DFT results

Within HISS, AgAlSe2 (P3m1) is found to have a theoretical band gap of 2.33 eV. Measurements on AgAlSe2 (I-42d) find a band gap of 2.55 eV. orthorhombic Li₂S (Pnma) (-1% biaxial strain in the (100) plane) was studied in DFT-HSE06, where its theoretical smallest direct gap equals 5.156 eV.